HSE06 gives monoclinic Ag1 Hg1 I1 [Pm] a theoretical direct gap Eg^dir of 1.07 eV, a theoretical band gap with SOC of 0.80 eV and a theoretical minimum vertical band gap in the presence of SOC of 0.89 eV.
HSE06 predicts that orthorhombic As1 K1 S5 Sn1 [Pbam] has a theoretical VBM–CBM gap of 2.61 eV. Experiment gives it an optical gap of 2.11 eV (at an unstated temperature, by diffuse reflectance, on a powder).
r2SCAN+rVV10 predicts that tetragonal At1 S8 Ta2 [I422] has an optical dielectric constant (real part, 633 nm) of 12 and an ε″(633 nm) of 3.0.
r2SCAN predicts that Pt4SnSi [R-3m] has a CIE 1976 lightness of 81, a CIELAB a* (+ red, − green) of 3, a CIE b* of 4 and a CIELAB chroma C* of 4.